Computed values

## Al2NP (Pmc21), biaxially strained by -2% in the (010) plane
MN12-L results
theoretical smallest direct gap: 1.359 eV

## Mg2BeS3 (Cc), +3% shear strain between [010] and [001]
PBEsol0 results
theoretical smallest direct gap: 5.180 eV

## OsAsSb (Pmn21)
HSE06 results
theoretical smallest direct gap: 1.532 eV

## silver nitrate (AgNO3) (R-3c)
r2SCANh results
theoretical smallest direct gap: 3.071 eV

## double perovskite barium zinc tungstate, biaxially strained by +3.6% in the (110) plane, cell otherwise fixed
r2SCAN results
theoretical smallest direct gap: 3.370 eV

## Cd3Zn3S5Se (P3m1)
AK13 results
theoretical smallest direct gap: 2.788 eV

## Al2PAsO8 (Cmmm), using the Al2PSbO8 cell parameters
HSE06 results
theoretical smallest direct gap: 2.828 eV

## Al5PAs2Sb2 (Imm2)
HSE06 results
theoretical smallest direct gap: 1.627 eV

## NaBC (P-6m2)
HSE06 results
theoretical smallest direct gap: 1.856 eV

## Be2Zn2Se3Te (R3m)
M06-SX results
theoretical smallest direct gap: 2.108 eV

## LaAuO2 (R-3m)
HSE06 results
theoretical smallest direct gap: 3.842 eV

## BaSrNBr (R3m)
DSH results
theoretical smallest direct gap: 3.367 eV

## Sr2LaAgF8 (I4/mmm)
RS-DDH results
theoretical smallest direct gap: 7.974 eV

## Ag2Se3Mo3O16 (C2)
DD-RSH-CAM+SOC results
theoretical smallest direct gap: 5.019 eV

## Sn2HfO4 (P42/mbc), using the Sn2TiO4 cell parameters
r2SCAN results
theoretical smallest direct gap: 1.759 eV

## Ag2HgSnS4 (I-42m), +1% uniaxial strain along [001]
HSE06 results
theoretical smallest direct gap: 1.021 eV
elastic strain energy: 0.238 meV atom⁻¹
uniaxial normal stress (compression negative): 0.309 GPa
measured: unstrained Ag2HgSnS4 (wurtzite-stannite, Pmn21): band gap 1.32 eV

## SiGe (P3m1), P = 6 GPa
HSE06 results
theoretical smallest direct gap: 1.552 eV

## Pb3ZnS2Se2 (R3m), using the Pb3CdS2Se2 cell parameters
revM11 results
theoretical smallest direct gap: 5.804 eV

## InAl3P3As (Pmm2)
mBJ results
theoretical smallest direct gap: 2.273 eV

## rubidium hexachlorostannate (Rb2SnCl6) (R-3)
r2SCAN results
theoretical smallest direct gap: 3.046 eV
measured: Rb2SnCl6 (Fm-3m): optical gap 4.42 eV (powder, diffuse reflectance)

## Na3PS3 (R3m)
PBEsol results
theoretical smallest direct gap: 2.235 eV

## CdZn3O4 (Amm2)
WC results
theoretical smallest direct gap: 0.287 eV
measured: CdZn3O4 (alloy, P63mc): band gap 2.46 eV (film, near-band-edge luminescence)

## LaGaOSe2 (Pca21)
r2SCAN results
theoretical smallest direct gap: 2.069 eV

## MgTiIrAl (F-43m), +2.4% biaxial strain in the (001) plane
HSE06 results
theoretical smallest direct gap: 1.786 eV